First-principles data

- scheelite O4SrW [No. 88], +1.5% strain applied along the [110] axis: PET-OMat-S (machine-learned potential) mean atomic volume 15.4 A^3/atom
- beta′-MoO3 [No. 14], under 1.5 GPa: DFT-r2SCAN mean atomic volume 12.8 A^3/atom [experimental value: MoO3 (P21/c) at ambient pressure: volume = 13.34 Å³/atom (diffraction)]
- orthorhombic Al3BP4 [No. 38]: DFT-r2SCAN mean atomic volume 18.2 A^3/atom
- AgCuHgGeS4 [I-4]: DFT-r2SCAN mean atomic volume 21.4 A^3/atom
- orthorhombic P2W [No. 36]: DFT-PBEsol mean atomic volume 14.5 A^3/atom [experimental value: volume = 14.64 Å³/atom (diffraction)]
- trigonal CdLa2Pd2Zn [No. 164]: DFT-PBEsol mean atomic volume 22.5 A^3/atom
- monoclinic C10H6O6 [No. 15], under 1.5 GPa: r2SCAN+D4 mean atomic volume 9.0 A^3/atom [experimental value: C10H6O6 (C2/c) at ambient pressure: volume = 10.47 Å³/atom (296 K, diffraction)]
- MgBe3Se4 [P-43m], +1.5% biaxial strain in the (001) plane: rSCAN mean atomic volume 19.6 A^3/atom
- Fe2Co2Al [R-3m]: PET-OMat-S (machine-learned potential) mean atomic volume 11.6 A^3/atom
- orthorhombic Se5Ta [No. 63], under 1.5 GPa: r2SCAN+D3(BJ) mean atomic volume 23.6 A^3/atom
- tetragonal N2NbO4Sr2Ta [No. 103]: MACE-MPA-0 (machine-learned potential) mean atomic volume 13.6 A^3/atom
- hexagonal BaLiP [No. 194]: DFT-PBEsol mean atomic volume 24.7 A^3/atom
- orthorhombic BaO6PbSn2 [No. 25]: DFT-r2SCAN mean atomic volume 14.0 A^3/atom
- tetragonal Al8CoNiRh6 [No. 139], -1.5% (001) biaxial strain: DFT-HSE06 mean atomic volume 12.5 A^3/atom
- trigonal CdO2Sr2Te2Zn [No. 156]: HSEsol mean atomic volume 23.9 A^3/atom
- tetragonal Ba2Se3Sr2Te [No. 139], under 8 GPa: DFT-PBEsol mean atomic volume 29.9 A^3/atom
- rhombohedral CPb2Si [No. 160], under 1 GPa: HISS mean atomic volume 21.0 A^3/atom
- Nb2AlC MAX phase [P63/mmc]: DFT-r2SCAN mean atomic volume 14.5 A^3/atom
- trigonal Te [No. 152], +2.4% strain applied along the [0001] axis: PBEsol+D3 (remark: doubtful: it relaxed to a cell whose proportions differ from the given one's by over 8%) mean atomic volume 31.0 A^3/atom [experimental value: unstrained Te (P3121): volume = 34.00 Å³/atom (diffraction)]
- orthorhombic LuNb2ScSi2 [No. 51]: DFT-PBEsol mean atomic volume 18.6 A^3/atom
- hexagonal SnV [No. 191], +2% (10-10) biaxial strain: DFT-PBEsol mean atomic volume 19.8 A^3/atom
- monoclinic CrPd2 [No. 11], -2.4% (001) biaxial strain: DFT-PBEsol mean atomic volume 13.8 A^3/atom
- rhombohedral Cl6MgSn [No. 148]: SevenNet-0 (machine-learned potential) mean atomic volume 25.3 A^3/atom
- Mg2LaTaO6 [C2/m]: DFT-PBEsol mean atomic volume 13.4 A^3/atom